Simulation summary

PET-OMat-S (machine-learned potential) gives TaNb5N10 in Cm a volume of 13.2 Å³ per atom.
r²SCAN predicts that Li2GeMoN4 in I-4 (under biaxial strain of +2% in the (001) plane) (remark: without LO-TO splitting) has a top optical phonon of 925 cm⁻¹.
r²SCAN predicts that Hf3VN4 in Pmm2 has a volume of 10.9 Å³ per atom.
rMS-RPBEl gives Si7C in P-4m2 (at 15 GPa) a volume of 15.7 Å³ per atom.
r²SCAN predicts that IrO2 in P42/mnm has a resistivity from phonons at 300 K (in the basal plane) of 7.356 μΩ cm, a resistivity from phonons at 300 K (along c) of 12.21 μΩ cm, an electron-phonon coupling constant λ of 0.166 and an electrons' mean free path at 300 K of 15.54 nm. In experiments on it, the resistivity is 28 μΩ cm (rutile, single crystal, in the basal plane, 300 K, resistivity) and the resistivity is 49 μΩ cm (rutile, single crystal, along c, 300 K, resistivity).
HSE12s predicts that Si2SO3 in C2 has a calculated band gap of 6.28 eV.
EV93 predicts that LaCuO2 in P63/mmc has a calculated smallest direct gap of 2.687 eV.
HSE gives Sn5SSe2Te2 in I4mm a volume of 29.3 Å³ per atom.
GGA-PBEsol predicts that InGaPBi in P3m1 (lattice fixed to that of InGaPSb) has a lowest optical phonon at the zone centre (negative if imaginary) of 26.17 cm⁻¹.
r²SCAN+D4 gives Ca3GaAsO3 in P63/mmc a hole mass (harmonic mean over directions) of 0.647 m_e.
GGA-PBEsol predicts that naquite (FeSi) has a volume of 10.7 Å³ per atom.
LDA predicts that NaLiRb2S2 in C2 has an energy of formation of -1.14 eV per atom.